First-principles data

GdSH [P-6m2, #187] by SCAN+rVV10 -> V/N 15.4 A^3/atom
In2Ga2NAs3 [P3m1, #156] by r²SCAN -> V/N 22.6 A^3/atom
CrAsS4 [C2/m, #12], C2 starting geometry by r2SCAN+rVV10 -> V/N 21.0 A^3/atom
Zr4N4AtI3 [P-1, #2] by r2SCAN+D3(BJ) -> V/N 24.6 A^3/atom
MgSc2GeN4 [I-42m, #121], uniaxial strain ε = -1% along [100] by MACE-MPA-0 (machine-learned potential) -> V/N 13.5 A^3/atom
Zr3Br2Cl4 [P3m1, #156] by r2SCAN+D3(BJ) -> V/N 23.0 A^3/atom
In3GaAs3P [Cm, #8] by PET-MAD-S 1.6+D3(BJ) (machine-learned potential) -> V/N 25.9 A^3/atom
SrAg2Te2 [P-3m1, #164] by r2SCAN-L -> V/N 29.7 A^3/atom
gray As [R-3m], +4.5% uniaxial strain along [11-20] by HSE06+D3(BJ) -> V/N 20.5 A^3/atom; vs expt.: unstrained As (R-3m): volume = 21.52 Å³/atom (299 K, diffraction)
Ti4TaCrGe4 [P3m1, #156] by PET-OMat-S (machine-learned potential) -> V/N 18.4 A^3/atom
SrMg3PbN4 [Cm, #8] by r²SCAN -> V/N 14.6 A^3/atom
BaSiH6 [Fm-3m, #225] by PET-MAD-S 1.6 (machine-learned potential) -> V/N 16.6 A^3/atom
Cs3Nb2S11 [C2/c, #15] by GGA-PBEsol -> V/N 29.6 A^3/atom; vs expt.: Cs3Nb2S11 (P21/c): volume = 29.50 Å³/atom (diffraction)
Co2FeNiS6 [R3, #146] by GGA-PBEsol -> V/N 13.6 A^3/atom
AgCd2InS4 [Cm] by N12 -> V/N 24.5 A^3/atom
MgHg6Te7 [R3m, #160] by r²SCAN -> V/N 35.3 A^3/atom
YZrSbO6 [P312, #149] by GGA-PBEsol -> V/N 13.2 A^3/atom
Y2Cr2C3 [C2/m, #12], (001) in-plane biaxial strain of -2% by r²SCAN -> V/N 13.1 A^3/atom
ZrPt2Ge3 [I4/mmm, #139] by GGA-PBEsol -> V/N 17.6 A^3/atom
In6BAs7 [R3m, #160] by r²SCAN -> V/N 26.5 A^3/atom
La2Pt3Hg3 [Amm2, #38] by PET-OMAD-S (machine-learned potential) -> V/N 22.1 A^3/atom
TaSn2 [P6_222, #180] by HSE -> V/N 20.4 A^3/atom; vs expt.: TaSn2 (Fddd): volume = 22.04 Å³/atom (diffraction)
GeI3 [R-3], at 8 GPa by rev-vdW-DF2 -> V/N 30.2 A^3/atom
Co2Ni3Pt5Cu6 [P1, #1], P1 ordering, 59% unlike pairs by GGA-PBEsol -> V/N 12.4 A^3/atom